Simulation summary

B1 InSe, pressure: 1.5 GPa
functional: PET-MAD-S 1.6 (machine-learned potential)
polycrystalline P-wave velocity: 3.689 km s⁻¹
transverse acoustic velocity vT in polycrystalline form: 1.866 km s⁻¹
Debye temperature (elastic): 214.2 K
observed: InSe (hexagonal) at ambient pressure: Debye temperature = 190 K

orthorhombic CaS₂ (Pna2₁)
functional: DFT-PBEsol
theoretical band gap: 1.99 eV

tetragonal BiYO₄ (I4₁/amd), (001) plane strained biaxially by -2.4%
functional: DFT-PBEsol
average volume per atom: 14.9 Å3/atom

rhombohedral NiCo₃ (R-3m), (0001) plane strained biaxially by +3%
functional: MACE-MPA-0 (machine-learned potential)
E_strained − E_unstrained: 23.46 meV atom⁻¹
⟨σ∥⟩ (tension positive): 10.60 GPa

cubic CuPt₇ (Fm-3m)
functional: optB88-vdW
D(E) averaged from about 0.2 eV below to about 0.2 eV above EF: 1.247 states/eV per atom

rhombohedral TaCsF₆ (R-3m), same cell size and shape as RbTaF₆
functional: DFT-HSE06
energy at which optical absorption first reaches 10 per micrometre: 8.815 eV
reflectivity at 589 nm: 3.534 %
n(589 nm): 1.463
k (589 nm): 0.000
n(193 nm): 1.583
k (193 nm): 0.000

α-Bi₂O₃ (P2₁/c), (001) plane strained biaxially by +3%
functional: DFT-r2SCAN
average volume per atom: 17.4 Å3/atom
observed: unstrained Bi2O3 (P21/c): volume = 16.47 Å³/atom (diffraction)

L12 AuCu₃ (Pm-3m)
functional: DFT-HSE06
average volume per atom: 13.4 Å3/atom
observed: volume = 13.08 Å³/atom (diffraction)

MgGa2Se2S2 (C2)
functional: DFT-r2SCAN
mean bond length between the Ga site and its 4 nearest neighbours: 2.362 Å

trigonal TaZrHfS₆ (P3m1)
functional: r2SCAN+rVV10
D(E) averaged from about 0.2 eV below to about 0.2 eV above EF: 0.288 states/eV per atom

monoclinic Lu₂YFr₃S₆ (C2/m), pressure: 1 GPa
functional: DFT-r2SCAN
remark: doubtful
electron effective mass: 0.43 m0

orthorhombic Ni₅PdFe₂ (Pbam), (001) plane strained biaxially by -1%
functional: PBEsol+DMFT
largest screened d-shell local moment in the paramagnetic phase: 2.597 μB
largest equal-time local magnetic moment of any d shell: 2.795 μB

orthorhombic Lu₄AsTe₃ (Cmmm), same cell size and shape as Sc₄AsTe₃
functional: OFR2
D(E) averaged from about 0.2 eV below to about 0.2 eV above EF: 0.357 states/eV per atom

monoclinic Cd₄Ba₂Si₃GeO₁₄ (Pm)
functional: DFT-r2SCAN
ΔEf: -2.40 eV per atom

monoclinic In₃AuPt (P2/m)
functional: WC
remark: doubtful: it includes the strain energy of another functional's geometry
ΔEf: -0.32 eV per atom

monoclinic La₃Si₄Sn₂ (C2/m)
functional: DFT-PBEsol
ΔEf: -0.59 eV per atom

trigonal Bi₄In₂CuAu (P3m1)
functional: PET-MAD-S 1.6 (machine-learned potential)
average volume per atom: 27.4 Å3/atom

hexagonal FeSe (P6₃/mmc)
functional: DFT-PBEsol
remark: not the ground state
ρ_calc: 7.582 g/cm³
⟨dNN⟩: 2.499 Å
lattice constant a: 3.158 Å
lattice parameter c: 6.836 Å
mean bond length between the Fe site and its 6 nearest neighbours: 2.499 Å
observed: density = 6.7 g/cm³ (hexagonal, 298 K), a = 3.637, c = 5.958 Å (NiAs type)

rhombohedral NbBi₂LiO₆ (R3), R3 configuration, 71% heteroatomic pairs
functional: DFT-HSE06
remark: doubtful: a label or description may not fit the structure that was computed
energy at which optical absorption first reaches 10 per micrometre: 4.269 eV
reflectivity at 589 nm: 18.50 %
n(589 nm): 2.510
k (589 nm): 0.000
n(193 nm): 2.646
k (193 nm): 1.730

triclinic Mo₂Ag₂O₇ (P-1), (100) in-plane biaxial strain of +2%, no out-of-plane cell relaxation
functional: DFT-r2SCAN
E_strained − E_unstrained: 4.508 meV atom⁻¹
⟨σ∥⟩ (tension positive): 2.533 GPa

triclinic ordered PtSe₀.₁₂₅S₀.₈₇₅ (P1)
functional: DFT-r2SCAN
average volume per atom: 17.5 Å3/atom

CuGa2Te4 (P-42m)
functional: DFT-PBEsol
remark: without LO-TO splitting
ω_max(Γ): 227 cm⁻¹

monoclinic Cu₃Au₂Ca₂ (C2/m), -1.2% [001] uniaxial strain
functional: DFT-r2SCAN
lattice constant a: 10.04 Å
lattice parameter b: 4.425 Å
lattice parameter c: 6.339 Å
ρ_calc: 8.396 g/cm³
⟨dNN⟩: 2.664 Å
minimum distance from Cu to its nearest neighbors: 2.480 Å

C28H22O2S4 (P21/c), at 4 GPa
functional: rVV10
remark: without LO-TO splitting
ω_max(Γ): 3190 cm⁻¹

cubic In₆Sr₄O₁₂S (I-43m)
functional: DFT-r2SCAN
electron effective mass: 0.44 m0

Ag8Fe (I4/mmm)
functional: DFT-PBEsol
remark: not the ground state
D(E) averaged from about 0.2 eV below to about 0.2 eV above EF: 0.705 states/eV per atom
spin polarisation in the vicinity of the Fermi level: -64.33 %
largest on-site spin moment: 3.055 μB

tetragonal Rh₂UGe₂ (I4/mmm)
functional: DFT-r2SCAN
ΔEf: -0.71 eV per atom

CaCu6As2 (P4/mmm), +2.25% shear strain between [110] and [001]
functional: DFT-r2SCAN
⟨dNN⟩: 2.497 Å

orthorhombic Cs₂Te₃ (Cmc2₁)
functional: DFT-PBEsol
remark: doubtful
hole conductivity effective mass (directional harmonic mean): 0.556 m0

hexagonal PbInCa (P6₃/mmc), pressure: 2 GPa
functional: DFT-HSE06
theoretical band gap: 0.00 eV

rhombohedral HfInAlMgO₆ (R3)
functional: EV93
theoretical Eg (direct): 4.147 eV

SrAuPb2Ge (I4mm)
functional: DFT-PBEsol
ΔEf: -0.34 eV per atom